PW91 predicts that Pt$_{3}$CoGe$_{2}$Si$_{2}$ (Pm, No. 6) (remark: doubtful: it includes the strain energy of another functional's geometry) has a formation energy per atom of -0.50 eV per atom.
GGA-PBE predicts that MoHfN$_{2}$ (P-6m2, No. 187) has a formation energy per atom of -0.93 eV per atom.
PET-OMat-S (machine-learned potential) gives Al$_{5}$Ag$_{2}$IrRu (Pmm2, No. 25) a formation energy per atom of 0.11 eV per atom.
GGA-PBE predicts that Ga$_{4}$NP$_{2}$As (R3m, No. 160) has a formation energy per atom of -0.22 eV per atom.
MACE-MPA-0 (machine-learned potential) gives Ta$_{3}$Sb$_{2}$ (R-3m, No. 166) a formation energy per atom of 0.01 eV per atom.
GGA-PBEsol predicts that Sn5Si2C (P3m1) has a formation energy per atom of 0.62 eV per atom.
GGA-PBEsol gives CrVO4 (Cmmm) a formation energy per atom of -2.25 eV per atom.
r²SCAN gives Pb$_{3}$Zn$_{3}$Sb$_{2}$WO$_{14}$ (P321, No. 150) (remark: doubtful: it includes the strain energy of another functional's geometry) a formation energy per atom of -1.60 eV per atom.
PET-MAD-S 1.6+D3(BJ) (machine-learned potential) predicts that Ca$_{2}$NH (P-3m1, No. 164) has a formation energy per atom of -0.91 eV per atom.
LDA predicts that AlB$_{5}$N$_{6}$ (R32, No. 155) (remark: doubtful: it includes the strain energy of another functional's geometry) has a formation energy per atom of -1.54 eV per atom.
r²SCAN predicts that Sr2GaMnO5F (Pmmm) (remark: not the ground state; doubtful: it includes the strain energy of another functional's geometry) has a formation energy per atom of -2.72 eV per atom.
SCAN gives Pb4SSeTe2 (Pmm2) (remark: doubtful: it includes the strain energy of another functional's geometry) a formation energy per atom of -0.45 eV per atom.
LAK gives Cu$_{2}$NiCo$_{2}$ (R3m, No. 160) (remark: doubtful: it includes the strain energy of another functional's geometry) a formation energy per atom of 0.09 eV per atom.
GGA-PBEsol predicts that AlScO$_{3}$ (I4/mcm, No. 140) has a formation energy per atom of -3.21 eV per atom.
In experiments on Si3N4 (P63/m), the formation enthalpy is -828 kJ/mol (powder, 298.15 K, fluorine combustion calorimetry). GGA-PBE gives beta-Si$_{3}$N$_{4}$ (P6$_{3}$/m, No. 176) (remark: doubtful) a formation energy per atom of -1.09 eV per atom.
GGA-PBEsol predicts that LaPdGa3 (I-4m2) (remark: doubtful: it includes the strain energy of another functional's geometry) has a formation energy per atom of -0.72 eV per atom.
PET-OMat-S (machine-learned potential) predicts that Hf$_{2}$NCl (P-6m2, No. 187) has a formation energy per atom of -1.03 eV per atom.
GGA-PBEsol predicts that Hg$_{3}$S$_{2}$Te (P3m1, No. 156) has a formation energy per atom of -0.13 eV per atom.
SCAN predicts that In2Mn2O7 (Fd-3m) (spins ferromagnetic) (remark: doubtful: it includes the strain energy of another functional's geometry) has a formation energy per atom of -2.03 eV per atom.
As measured, MgO (Fm-3m) has a formation enthalpy of -601.2 kJ/mol (from enthalpy of combustion of the metal). LDA predicts that zincblende MgO has a formation energy per atom of -2.93 eV per atom.
GGA-PBE predicts that Ga$_{5}$Sb$_{3}$Bi$_{2}$ (R3m, No. 160) has a formation energy per atom of -0.08 eV per atom.
LDA gives SnFe$_{3}$ (P6$_{3}$/mmc, No. 194) (ferromagnetically ordered) (remark: doubtful: it includes the strain energy of another functional's geometry) a formation energy per atom of 0.08 eV per atom.
WC gives Al$_{2}$GaNSb$_{2}$ (P3m1, No. 156) a formation energy per atom of 0.00 eV per atom.
GGA-PBE predicts that NbTa$_{2}$PSe$_{10}$ (Pmm2, No. 25) (remark: doubtful: it includes the strain energy of another functional's geometry) has a formation energy per atom of -0.19 eV per atom.